cubic CoAg (Pm-3m) by PBE → volume 14 Å³/atom
Au5Zn (R32) by PET-OMat-S (machine-learned potential) → lowest optical phonon at the zone centre (negative if imaginary) 34.29 cm⁻¹
hexagonal ordered In₀.₅Ga₀.₅S (P-6m2) by MACE-MPA-0+D3(BJ) (machine-learned potential) → volume 24 Å³/atom
orthorhombic Zr₂CoNiIn (Cmmm), (001)-plane biaxial strain: -1.5% by PBEsol → longest distance from Zr to its first shell of neighbours 2.688 Å, strain normal to the (001) plane 1.789 %
cubic La₂O₃ (Ia-3) by PBE → volume 19 Å³/atom [observed: volume 18.62 Å³/atom (diffraction)]
KAuO2 (P-3m1) by PBE → computed band gap 0.0 eV
orthorhombic ordered Mg₀.₅Zn₀.₅O (Pmn2₁), under 5 GPa by PBEsol → lowest optical phonon at the zone centre (negative if imaginary) 101.9 cm⁻¹, mean electronic relative permittivity 3.709
rhombohedral Ti₂CN (R-3m), +1.6% uniaxial deformation along [0001], cell otherwise fixed by PET-MAD-S 1.6 (machine-learned potential) → energy relative to the unstrained cell 3.469 meV/atom, uniaxial stress, positive in tension 7.023 GPa
bcc Co by PBE (remark: doubtful: the cell is unstable against strain in DFT) → elastic constant C11 183.9 GPa, elastic constant C12 214.9 GPa, elastic constant C44 133.4 GPa
rhombohedral ScAlO₃ (R3), (0001)-plane biaxial strain: -1.5% by PET-MAD-S 1.6+D3(BJ) (machine-learned potential) → energy relative to the unstrained cell 6.668 meV/atom, mean in-plane stress, positive in tension -7.293 GPa
monoclinic GeSi₆C (Pm), (010)-plane biaxial strain: +1% by LDA (remark: doubtful) → density of states within about 0.2 eV of the Fermi level 0.099 states/eV per atom
MoSeTe (P-3m1), -3.6% biaxial strain in the (0001) plane by PBE+D3(BJ) → volume 21 Å³/atom